Calculated properties

The point defect Au_{Ge} in ilmenite-type zinc metagermanate (1 of 8 replaced) was studied in r2SCAN0, where its theoretical widest gap near the Fermi level equals 3.315 eV, its theoretical gap between filled and empty levels equals 3.315 eV, its net spin moment of the cell equals 1 μB and its largest spin moment on one atom equals 0.404 μB.
Within RS-DDH, chromium dinitride [P-6m2] is found to have a theoretical widest gap near the Fermi level of 0.605 eV and a theoretical gap between filled and empty levels of 0.605 eV.
The point defect V_{Pd}⁰ (6-fold site) in AgPd₂S₃ [P-3m1] (cell size N_atoms = 36) was studied in DFT-HSE06, where its theoretical widest gap near the Fermi level equals 0.910 eV and its theoretical gap between filled and empty levels equals 0.000 eV.
Within OFR2, Pb4S2SeTe [R-3m] is found to have a theoretical widest gap near the Fermi level of 0.653 eV and a theoretical gap between filled and empty levels of 0.653 eV.
Within AM05, the point defect As_{S} (site 2 of 6) in Cd₇S₆Se [R3m] (1 of 18 replaced) is found to have a theoretical widest gap near the Fermi level of 0.796 eV and a theoretical gap between filled and empty levels of 0.000 eV.
Within DFT-r2SCAN, the point defect As_{Se} (site 2 of 2) in Zn₆SSe₂Te₃ [P3m1] (doped with 16.7% arsenic) is found to have a theoretical widest gap near the Fermi level of 1.031 eV and a theoretical gap between filled and empty levels of 0.000 eV.
Within DFT (LDA), the point defect Sb_{Bi} in BiSF [Pnma] (1 of 8 replaced) is found to have a theoretical widest gap near the Fermi level of 1.562 eV and a theoretical gap between filled and empty levels of 1.562 eV.
A neutral Te vacancy in BeGaAlTe4 [I-4] (35-atom cell) was studied in r2SCAN0, where its theoretical widest gap near the Fermi level equals 2.438 eV and its theoretical gap between filled and empty levels equals 2.438 eV.
Within DFT-HSE06, the point defect Pb_{In} (site 1 of 2) in GaIn₄ScN₆ [P3] (1 of 12 replaced) is found to have a theoretical widest gap near the Fermi level of 1.395 eV and a theoretical gap between filled and empty levels of 0.000 eV.
A neutral Pb vacancy (site 1 of 3) in Pb3SnSSe3 [Pmm2] (32-atom cell) was studied in MS2 (remark: doubtful), where its theoretical widest gap near the Fermi level equals 0.216 eV.
Within DFT-HSE06, Na5WNO4 [Cmc21] is found to have a theoretical widest gap near the Fermi level of 4.637 eV and a theoretical gap between filled and empty levels of 4.637 eV.
Within B1WC, a neutral Sb-on-Ga antisite in GaAl3Sb4 [P3m1] (32-atom cell) is found to have a theoretical widest gap near the Fermi level of 0.572 eV and a theoretical gap between filled and empty levels of 0.572 eV.
Within HSE06+D3, the point defect S_{I} in calcium iodide [R-3m] (1 of 24 replaced) is found to have a theoretical widest gap near the Fermi level of 3.141 eV, a theoretical gap between filled and empty levels of 1.543 eV and a net spin moment of the cell of 1 μB. Experiment gives undoped CaI2 (P-3m1) a band gap of 6.0 eV.
The point defect Ga_{Zn} (site 3 of 3) in ordered ZnS₀.₄Se₀.₆ [Cm] (1 of 15 replaced) was studied in DFT-HSE06 (remark: doubtful: a hybrid seldom loses a moment, so this one has probably kept a false state from its start), where its theoretical widest gap near the Fermi level equals 2.129 eV, its theoretical gap between filled and empty levels equals 0.000 eV, its net spin moment of the cell equals 0.000 μB and its largest spin moment on one atom equals 0.000 μB. Measurements on ZnS0.4Se0.6 (alloy, F-43m) find a band gap of 2.83 eV (film, optical transmittance).
Within DFT-HSE06, the point defect As_{Se} (site 2 of 3) in a sheet of ordered MoS₀.₅Se₁.₅ (1 of 18 replaced) (remark: doubtful: the k-mesh, or the interpolation on it, may be too coarse) is found to have a theoretical widest gap near the Fermi level of 1.875 eV.
The point defect V_{O}⁰ (site 2 of 4) in ordered Mg₀.₁₂₅Zn₀.₈₇₅O [C2/m] (cell size N_atoms = 48) was studied in DFT-PBEsol, where its theoretical widest gap near the Fermi level equals 1.013 eV and its theoretical gap between filled and empty levels equals 1.013 eV.
Within HISS, the point defect Mg_{Si} in cubic barium disilicide (1 of 16 replaced) is found to have a theoretical widest gap near the Fermi level of 0.333 eV and a theoretical gap between filled and empty levels of 0.333 eV. Experiment gives undoped BaSi2 (Pnma) a band gap of 1.24 eV (diffuse reflectance).
Within sX-LDA, Ba3Hf2MnO9 [P-3m1] is found to have a theoretical widest gap near the Fermi level of 2.634 eV, a theoretical gap between filled and empty levels of 2.634 eV and a largest spin moment on one atom of 3.615 μB.
Bi4Sb2Se3Te6 [P3m1] was studied in HISS, where its theoretical widest gap near the Fermi level equals 0.773 eV and its theoretical gap between filled and empty levels equals 0.773 eV.
Within GAM, La2CdZnAs2O2 [P-4m2] is found to have a theoretical widest gap near the Fermi level of 0.801 eV and a theoretical gap between filled and empty levels of 0.801 eV.
A neutral Cl interstitial in Cs2SnCl4Br2 [I4/mmm] (36-atom cell) was studied in evGW0@r2SCAN, where its theoretical widest gap near the Fermi level equals 3.326 eV and its theoretical gap between filled and empty levels equals 3.326 eV.
magnesium orthosilicate [Cmc2₁] was studied in DD-r2SCANH, where its theoretical widest gap near the Fermi level equals 8.776 eV and its theoretical gap between filled and empty levels equals 8.776 eV. In experiments on Mg2SiO4 (forsterite, Pnma), the band gap is 8.7 eV (300 K, normal-incidence specular reflectance).
The point defect Ta_{V} (9-fold site) in V₃SrO₇ [Pmmn] (1 of 12 replaced) was studied in DFT-HSE06, where its theoretical widest gap near the Fermi level equals 2.600 eV, its theoretical gap between filled and empty levels equals 0.957 eV, its net spin moment of the cell equals 12 μB and its largest spin moment on one atom equals 0.844 μB.
Within DFT-HSE06, the point defect Pd_{Ag}⁰ in Ag₂PdF₆ [P-31m] (cell size N_atoms = 27) is found to have a theoretical widest gap near the Fermi level of 1.203 eV, a theoretical gap between filled and empty levels of 0.000 eV, a net spin moment of the cell of 1 μB and a largest spin moment on one atom of 1.480 μB.